Calculated properties

According to DFT (r2SCAN), monoclinic Pd2Au3Bi4 (#12) has a plasma frequency of 4.50 eV, a rms Fermi velocity of 6.75 ×10⁵ m/s, a resistivity times mean free path of 17.5 ×10⁻¹⁶ Ω m², a lowest plasma frequency of 3.67 eV, a highest plasma frequency of 5.19 eV and a resistivity times mean free path along best axis of 13.5 ×10⁻¹⁶ Ω m².
At the DFT (r2SCAN) level, Li15Si4 (I-43d) shows a shear modulus of 21.4 GPa, a Young's modulus of 51.9 GPa, a Poisson ratio of 0.21, a density of 1.20 g/cm³, a hydrostatic bulk modulus of 30.3 GPa and a universal anisotropy index of 0.78. When Li15Si4 (I-43d) is measured, the density is 1.179 g/cm³ and the bulk modulus is 28.4 GPa (powder, 295 K, synchrotron XRD in a diamond anvil cell). When Li3.75Si (alloy) is measured, the Young's modulus is 12 GPa (lithiated from crystalline Si).